Computed values

- AlReSi in I4mm: LDA atomic volume 13.2 Å³ per atom
- RhScLiSb in F4̄3m: MS2 atomic volume 16.3 Å³ per atom
- β-ZrSi: OFR2 atomic volume 17.4 Å³ per atom [observed: volume 17.49 Å³/atom (diffraction)]
- V9Ti2Re in Cmmm, +1% biaxial strain in the (010) plane: r²SCAN atomic volume 14.0 Å³ per atom
- I in P2/c: rVV10 atomic volume 42.3 Å³ per atom [observed: I (Cmce): volume 42.63 Å³/atom (diffraction)]
- cuprite (Cu₂O), [111] axis strained uniaxially by +0.75%: PET-OMAD-S (machine-learned potential) atomic volume 12.6 Å³ per atom [observed: unstrained Cu2O (Pn-3m): volume 12.96 Å³/atom (diffraction)]
- Mg₂BrI₃ in Pm: LDA atomic volume 30.6 Å³ per atom
- Al₉Mo₂Nb in Fmmm: WC atomic volume 15.2 Å³ per atom